1. ScGa2AlO6 (Cm): SevenNet-l3i5 (machine-learned potential) (remark: without LO-TO splitting) highest zone-center phonon frequency 746 cm-1
2. zinc selenide (P63/mmc, no. 194): rSCAN (remark: doubtful: it includes the strain energy of another functional's geometry) formation energy -0.5 eV/atom; vs experiment: ZnSe (F-43m): formation enthalpy = -38 kcal/mol (298 K)
3. Al2TaNbS8 (C2, no. 5): MACE-MPA-0 (machine-learned potential) volume 28 Å³/atom
4. Ge2CdZnO4 (Pm, no. 6): DFT (PBE) formation energy -1.1 eV/atom
5. Y2AgCuCl8 (P-4): DFT (PBEsol) theoretical band gap 2.9 eV
6. Ti3S4Se2, freestanding sheet: GFN1-xTB (tight binding) (remark: doubtful: the gap is so narrow that the bands may be crossed or inverted) theoretical smallest direct gap 0.110 eV
7. CdSnO2 (P4mm): rSCAN (remark: doubtful: it includes the strain energy of another functional's geometry) formation energy -1.1 eV/atom
8. ScPtCdAl (F-43m): PET-OMat-S (machine-learned potential) lowest optical phonon at the zone centre (negative if imaginary) 93.19 cm⁻¹
9. distrontium rhodate (I4/mmm, no. 139): RPBE net magnetic moment 0.1 μB/atom
10. Cu3Sn (P63/mmc): DFT (PBEsol) volume 14 Å³/atom; vs experiment: Cu3Sn (Cmcm): volume = 14.29 Å³/atom (293 K, diffraction)
11. TiCrN2 (P4/mmm, no. 123): DFT (PBEsol) volume 9 Å³/atom
12. Cu3AsSe4 (I-42m, no. 121), +1% biaxial strain in the (001) plane: r2SCAN meta-GGA volume 22 Å³/atom
13. SnGe3Si2N8 (Pm, no. 6): DFT (PBEsol) volume 12 Å³/atom
14. Mg2Ni3P (R-3m, no. 166): PET-OMat-S (machine-learned potential) volume 13 Å³/atom
15. TaPbSe2S2, freestanding sheet: r2SCAN meta-GGA (remark: doubtful) work function 5.7 eV
16. FeNbTe4 (Pm, no. 6), +3% biaxial strain in the (001) plane: rev-vdW-DF2 lattice constant a 6.425 Å, lattice constant b 3.747 Å, lattice constant c 12.62 Å, density 7.220 g/cm³, mean distance to the nearest neighbour 2.665 Å, shortest distance from Fe to its first shell of neighbours 2.493 Å
17. WGeSi (Cm, no. 8): r2SCAN meta-GGA volume 14 Å³/atom
18. Cd4Rh2HgSi (R3m): PET-OMAD-S (machine-learned potential) lowest optical phonon at the zone centre (negative if imaginary) 40.34 cm⁻¹
19. AlB7N8 (Cm, no. 8), at 4 GPa: vdW-DF-C09 (remark: doubtful) hole mass (harmonic mean over directions) 1.086 m_e
20. Nb3WO8 (Cmmm, no. 65), +0.75% biaxial strain in the (100) plane: r2SCAN meta-GGA density of states within about 0.4 eV of the Fermi level 0.412 states/eV per atom, energy relative to the unstrained cell 2.219 meV/atom, mean in-plane stress, positive in tension 4.398 GPa
21. 3R-silver aluminate: r2SCAN meta-GGA mean electron effective mass 0.49 m_e
22. Ta2WC3 (C2/m): DFT (PBE) density of states within about 0.4 eV of the Fermi level 0.358 states/eV per atom
23. In6Se7 (P21/m, no. 11), +0.8% biaxial strain in the (001) plane: PET-OMAD-S (machine-learned potential) volume 25 Å³/atom; vs experiment: unstrained In6Se7 (P21): volume = 25.55 Å³/atom (diffraction)
24. CaPb2PSb (P3m1, no. 156): DFT-LDA (remark: doubtful: it includes the strain energy of another functional's geometry) formation energy -0.4 eV/atom